formula	symmetry	case	functional	remark	mean atomic volume [Å³ per atom]	experiment
PuGe3	Pm-3m, No. 221	-	HSE06	not the ground state	19.4	-
AgCd2AlSe4	Pmm2, No. 25	-	PBEsol	doubtful: it relaxed to a cell whose proportions differ from the given one's by over 8%	26.4	-
NpRh2Ge2	I4/mmm, No. 139	+3% uniaxial deformation along [001]	LDA	-	16.8	-
Y4Ag3Cd	P4/mmm, No. 123	-	PET-MAD-S 1.6 (machine-learned potential)	-	24.4	-
Pt4Cu3AgPb8	P-3m1, No. 164	-	PBEsol	-	21.7	-
Pb2CdNSb	P4/mmm	-	LDA	-	22.5	-
HfSn4S4Se6	P3m1, No. 156	+2% equibiaxial strain in (0001)	r²SCAN+D3(BJ)	-	25.4	-
C6H4BrN3	Fdd2, No. 43	-	HSE06+D3(BJ)	-	12.0	-
KU2Te6	Immm	-	r²SCAN	-	35.0	-
Sr2Cu2SnSe5	C2/m, No. 12	-	r²SCAN	-	23.8	-
Mg8SeTe7	Pmm2, No. 25	-	HSE06	-	32.7	-
Fe3TlCd2	P4/mmm, No. 123	-	SevenNet-l3i5 (machine-learned potential)	-	16.4	-
Ru2Al3	I4/mmm	+1.5% uniaxial strain along [100]	SevenNet-l3i5 (machine-learned potential)	-	13.8	-
Hg4SSe2Te	R3m, No. 160	-	Stillinger-Weber (force field)	-	28.6	-
Ba2TiO2S2	P2_1/m, No. 11	-	MACE-MPA-0 (machine-learned potential)	-	24.4	-
RuIrCuZn	F-43m, No. 216	-	r²SCAN	-	13.4	-
MnB4	Immm	-	N12	-	7.3	MnB4 (C2/m): volume = 7.33 Å³/atom (diffraction)
chlorotrifluorosilane (SiClF3)	Cmc2_1, No. 36	P = 3 GPa	rVV10	-	14.9	-
TaOsAgO6	P312, No. 149	-	r²SCAN	-	12.6	-
thallium(I) telluride (Tl2Te)	P-3m1, No. 164	-	HSE06	-	37.7	Tl2Te (C2/c): volume = 32.68 Å³/atom (293 K, diffraction)
In2TiFCl4	P4/mmm, No. 123	-	PBEsol	-	25.7	-
BaNi3	R-3m, No. 166	+3% equibiaxial strain in (0001)	PBEsol	-	19.6	-
TaNiGa	P-62m	+1% biaxial strain in the (0001) plane	PBEsol	-	14.0	-
In3Al2N4As	Imm2	+1.6% biaxial strain in the (001) plane	r²SCAN	-	15.6	-
Bi3SbTe6	R-3m	R-3m order with 17% unlike pairs	r²SCAN+rVV10	-	34.6	-
Cs2Sr2AsSb	P4mm, No. 99	-	LDA	-	40.9	-
MgZnO2	C2/m, No. 12	+3% equibiaxial strain in (001)	PBEsol	-	9.9	-
MgZnGa4O8	Amm2, No. 38	-	PBEsol	-	9.5	-
Y4SnTe4	C2/m, No. 12	-1.5% equibiaxial strain in (100)	r²SCAN	-	32.5	-
Ba3Tl2O6	I4/mmm, No. 139	-	LAK	-	19.1	-
C6H10Cl4N4Pt	P-1, No. 2	-	HSE06+D3	-	12.8	volume = 12.77 Å³/atom (293 K, diffraction)
InGaO3 II	-	-	PBEsol	-	11.5	volume = 11.42 Å³/atom (diffraction)